DFT results

At the r²SCAN+rVV10 level, hydrogen fluoride (Cmcm, #63) shows a calculated density of 2.00 g/cm³, a formation energy with respect to competing phases of 46 meV/atom and a cohesive energy Ec of 3.24 eV atom⁻¹. Experimentally, it has a density of 1.663 g/cm³ (orthorhombic, 148 K).

At the r2SCAN level, full-Heusler Ni2TiSn shows an E_form of -0.4 eV atom⁻¹. Experimentally, Ni2TiSn (Fm-3m) has a formation enthalpy of -187 kJ/mol (298 K, direct reaction calorimetry).

According to G0W0@HSE06, Rb7Br9 (P2/m, #10) (start: HSE06) has a lowest direct HSE06+G0W0 bandgap of 4.92 eV and a minimum direct gap minus fundamental gap (G0W0 on HSE06) of 0.13 eV.

According to PBE, BeCr2O4 (Fd-3m) has a computed minimum direct band gap of 1.43 eV.